epsilon-titanium hydride was studied in PBE, where its V/N equals 7 Å3/atom. Measurements on it find a volume of 7.25 Å³/atom (diffraction). Within LAK, orthorhombic AlAsInSb in Pmm2, #25 is found to have a calculated lowest direct bandgap of 0.860 eV. Within PBE, hexagonal VNbC₂ (vanadium niobium carbide) in P6̄m2, #187 (ε_biax = -2% in the (0001) plane) is found to have a calculated E_g of 0.0 eV. Within PBEsol, hexagonal intermetallic Ti₃Pb in P6₃/mmc, #194 (cell parameters taken from Ti₃Al) is found to have a calculated E_g of 0.0 eV.